{"formula": "Ba8Zn15SnO24", "sg": "Fmm2", "xc": "r2SCANh", "calculated energy band gap [eV]": 1.71}
{"formula": "Bi3SbS6", "sg": "R3m", "xc": "HSE06+D3", "calculated energy band gap [eV]": 0.96}
{"formula": "Rh7Sb", "sg": "Fm-3m", "xc": "DFT (r2SCAN)", "calculated energy band gap [eV]": 0.00}
{"formula": "ordered Mg0.5Zn0.5Se", "sg": "Pmn2_1", "xc": "DD-r2SCANH with spin-orbit coupling", "calculated energy band gap [eV]": 3.53}
{"formula": "Zn2SnS4", "sg": "I-4", "xc": "hybrid DFT (HSE06)", "calculated energy band gap [eV]": 2.61}
{"formula": "PbBiO2Cl", "sg": "Cmcm", "xc": "DD-r2SCANH with spin-orbit coupling", "calculated energy band gap [eV]": 3.44, "experiment": "optical gap 2.45 eV (at an unstated temperature, by diffuse reflectance, on a powder)"}
{"formula": "Y2O2(TeO3)", "sg": "P2_1/c", "xc": "DFT (r2SCAN)", "calculated energy band gap [eV]": 3.84}
{"formula": "ZnGeAsP", "sg": "I2_12_12_1", "xc": "hybrid DFT (HSE06)", "calculated energy band gap [eV]": 1.67}
{"formula": "dolomite-type MgSn(BO3)2", "xc": "hybrid DFT (HSE06)", "calculated energy band gap [eV]": 5.90}
{"formula": "chalcopyrite cadmium germanium phosphide", "xc": "HSE06+D3", "calculated energy band gap [eV]": 1.95, "experiment": "band gap 1.8 eV"}
{"formula": "ordered CaZr0.5Ti0.5GeO5", "sg": "P-1", "xc": "hybrid DFT (HSE06)", "calculated energy band gap [eV]": 4.99}
{"formula": "BaCuTeF", "sg": "P4/nmm", "xc": "hybrid DFT (HSE06)", "calculated energy band gap [eV]": 1.94, "experiment": "band gap 2.3 eV (P4/nmm, 298 K, bulk)"}